Cu2ZnSnS4 in I-42m | HSE06 hybrid DFT | computed band gap: 1.2 eV
V3Cr5 in P4/mmm | HISS+SOC | computed band gap: 0.0 eV
CdMnSe2 in Pmm2 | HSE06 hybrid DFT (remark: not the ground state) | computed band gap: 1.4 eV
AgBr5Pb2 in C2/c, under an applied pressure of 0.5 GPa | r2SCAN meta-GGA | computed band gap: 2.4 eV
HSY in P-6m2 | AM05 | computed band gap: 1.5 eV
kesterite copper zinc germanium sulfide, biaxially strained by +3% in the (110) plane | HSE06 hybrid DFT | computed band gap: 1.8 eV; vs experimental value: unstrained Cu2ZnGeS4 (I-4): band gap 2.11 eV (10 K, optical transmission)
BaCu2Se2 in I4/mmm | MVS | computed band gap: 0.9 eV; vs experimental value: BaCu2Se2 (Pnma): band gap 1.63 eV (diffuse reflectance)
Au2SnTe4Zn in I-42m | optB88-vdW | computed band gap: 0.0 eV
ErIr4Mn in F-43m, lattice parameters set to ErMnCo4 values | BLYP+U | computed band gap: 0.0 eV
OsHBr6 in C2/m, at 2 GPa | r2SCAN+D3(BJ) | computed band gap: 0.5 eV
SnSr2 in Fm-3m, lattice parameters set to Sr2Ge values | HSE06 hybrid DFT | computed band gap: 0.7 eV
BiCs2PSr2 in P4mm, biaxially strained by +3% in the (100) plane | HSE12 | computed band gap: 1.5 eV
C2N3Ti2W3 in P3m1 | r2SCAN meta-GGA | computed band gap: 0.0 eV
Au4H4S3Se in Cm, -2.4% equibiaxial strain in (100), other strain components zero | HSE06+D3(BJ) | computed band gap: 2.1 eV
LaTaO4 (lanthanum tantalate) in Cmc21, biaxially strained by -1.5% in the (100) plane | SG4 | computed band gap: 3.2 eV
Br5ClCs2Li4 in I-42m | mTASK | computed band gap: 8.1 eV
Ag2BaGeSSe3 in P1, uniaxial strain ε = -2% along [100] | CAM-B3LYP | computed band gap: 3.8 eV
As2GaIn2N in I-4m2 | GGA-PBEsol | computed band gap: 0.0 eV
Au2NiIn in I4/mmm | HSE06 hybrid DFT | computed band gap: 0.0 eV
BaCu2S2 in I41/amd | HSE03 | computed band gap: 2.5 eV; vs experimental value: BaCu2S2 (phase not stated): band gap 2.3 eV
Ba2NiPdO6 in P3m1 | GGA-PBEsol | computed band gap: 1.0 eV
D022 zirconium trialuminide in I4/mmm | HISS | computed band gap: 0.0 eV; vs experimental value: ZrAl3 (tetragonal, I4/mmm): band gap 0 eV (a metal, no gap)
AlGa2N3 in P3m1, uniaxial strain ∥ [0001]: +3%, transverse dimensions constant | WC | computed band gap: 2.0 eV; vs experimental value: AlGa2N3 (alloy, P63mc): band gap 4.09 eV (film, photoluminescence peak)
NO3Y3 in R-3m | DFT-LDA | computed band gap: 2.0 eV